Calculated properties

1. tetragonal RuCoSnAl (P4mm): DFT-PBE volume 14.4 Å³ per atom
2. ZrSiC2 (P3m1): DFT-r2SCAN (remark: doubtful) hole mass (harmonic mean over directions) 0.426 m_e
3. tetragonal RbYTiO4 (I4mm): BLYP calculated smallest direct gap 2.409 eV
4. trigonal In8N5P3 (P3m1): PET-OMat-S (machine-learned potential) (remark: without LO-TO splitting) top optical phonon 510 cm⁻¹
5. cubic rubidium hexabromostannate: DFT-PBEsol energy of formation -1.36 eV per atom
6. 4H-silicon carbide, +2.25% biaxial strain in the (0001) plane: DFT (LDA) static permittivity 10.7 [experiment: unstrained SiC (4H, P63mc): static permittivity = 10.2]
7. PtAgCu2 (P2): EAM (force field) volume 13.6 Å³ per atom
8. MnSiO4 (Cmmm), +1% biaxial strain in the (001) plane, other dimensions held: DFT-PBE largest spin moment on one atom 2.568 μB, energy relative to the unstrained cell 2.440 meV/atom, mean in-plane stress, positive in tension 4.980 GPa
9. tetragonal PtCoNi6 (P4/mmm): MACE-MPA-0 (machine-learned potential) volume 11.6 Å³ per atom
10. Ge2SbGaTe5 (P3m1), -2.4% biaxial strain in the (0001) plane: rev-vdW-DF2 volume 27.7 Å³ per atom
11. tetragonal Li2SrNb2S7 (I4/mmm): DFT-PBEsol energy of formation -1.12 eV per atom
12. dolomite-type BaB2TiO6 (R-3): DFT-PBEsol lattice constant a 5.042 Å, lattice constant c 16.33 Å, density 4.196 g/cm³, mean distance to the nearest neighbour 1.573 Å [experiment: a = 5.026, c = 16.397 Å (single crystal, single-crystal X-ray diffraction)]
13. trigonal divanadium nitride (P-3m1), on the lattice of Ta2N: DFT (LDA) (remark: without LO-TO splitting) top optical phonon 520 cm⁻¹
14. trigonal HfTa2C2Si (P-3m1), at 2.5 GPa: DFT-r2SCAN lattice constant a 3.156 Å, lattice constant c 9.274 Å, density 12.30 g/cm³, mean distance to the nearest neighbour 2.284 Å, shortest distance from Ta to its first shell of neighbours 2.160 Å, longest distance from Ta to its first shell of neighbours 2.160 Å
15. trigonal lanthanum yttrium oxide (P3m1): HSEsol calculated smallest direct gap 5.933 eV
16. orthorhombic tantalum pentoxide (Cmmm): RPBE calculated band gap 2.25 eV [experiment: Ta2O5 (phase not stated): band gap = 3.9 eV]
17. monoclinic ordered Ba0.5Sr0.5Nb2O6 (P2/m): DFT-PBEsol (remark: doubtful) mean electron mass 3.71 electron masses
18. gamma-cobalt orthosilicate, +1.6% biaxial strain in the (110) plane: PET-OMat-S (machine-learned potential) volume 10.0 Å³ per atom [experiment: unstrained Co2SiO4 (Pnma): volume = 10.56 Å³/atom (diffraction)]
19. monoclinic Hg6Si2O7 (C2/m), -0.8% uniaxial strain along [100]: DFT (LDA) hole mass (harmonic mean over directions) 0.742 m_e
20. rhombohedral WCu (R-3m): PET-OMat-S (machine-learned potential) energy of formation 0.41 eV per atom
21. hafnium diselenide, sheet: DFT-PBEsol lattice constant a 3.617 Å, mean distance to the nearest neighbour 2.676 Å, height between the outermost atoms 3.347 Å, shortest distance from Se to its first shell of neighbours 2.676 Å, longest distance from Se to its first shell of neighbours 2.676 Å
22. face-centered cubic nickel: PW91 density of states within about 0.2 eV of the Fermi level 1.678 states/eV per atom, mean Fermi velocity 2.813 10⁵ m/s, spin polarisation near the Fermi level -79.33 %, largest spin moment on one atom 0.676 μB [experiment: ordered moment = 0.6 μB (for Ni, reduced to saturation at 0 K)]
23. monoclinic K2La2SiC3O12 (Pm), +1.5% biaxial strain in the (001) plane: DFT-PBEsol lattice constant a 6.429 Å, lattice constant b 5.371 Å, lattice constant c 8.129 Å, density 3.621 g/cm³, mean distance to the nearest neighbour 1.605 Å, shortest distance from C to its first shell of neighbours 1.270 Å
24. monoclinic triiron tetraselenide (C2/m), -0.8% biaxial strain in the (010) plane: CHGNet 0.3.0 (machine-learned potential) volume 16.4 Å³ per atom [experiment: unstrained Fe3Se4 (C2/m): volume = 17.70 Å³/atom (diffraction)]
25. Pt6Si2Ge (P-6), +3.6% shear strain between [0001] and [11-20]: DFT-PBEsol density of states within about 0.2 eV of the Fermi level 0.204 states/eV per atom, energy relative to the unstrained cell 5.268 meV/atom, shear stress 3.172 GPa
26. Si9Ge3N16 (P1): WC (remark: doubtful: it includes the strain energy of another functional's geometry) energy of formation -1.08 eV per atom
27. trigonal ZrW5N6 (P-31m), -1% uniaxial strain along [1-100]: DFT-PBE lattice constant a 4.967 Å, lattice constant c 5.831 Å, density 14.48 g/cm³, mean distance to the nearest neighbour 2.192 Å, shortest distance from W to its first shell of neighbours 2.175 Å, longest distance from W to its first shell of neighbours 2.227 Å
28. orthorhombic NiWMo2 (Cmm2), +1.6% uniaxial strain along [100]: PET-OMAD-S (machine-learned potential) energy relative to the unstrained cell 2.526 meV/atom, uniaxial stress, positive in tension 3.599 GPa
29. AsPN2Cl4 (Cm), +3% uniaxial strain along [010]: HSE06@PBE calculated band gap 4.33 eV
30. cubic CsPbBr3 (Pm-3m): AM05 volume 42.2 Å³ per atom [experiment: volume = 40.45 Å³/atom (diffraction)]
31. triclinic ordered Sc0.5Al0.25Ga0.25N (P-1), P-1 order with 80% unlike pairs: PET-OMat-S (machine-learned potential) bulk modulus 199 GPa
32. orthorhombic LiPt4Au2Cd (Pmmm), +1.2% biaxial strain in the (001) plane: DFT-PBE volume 16.5 Å³ per atom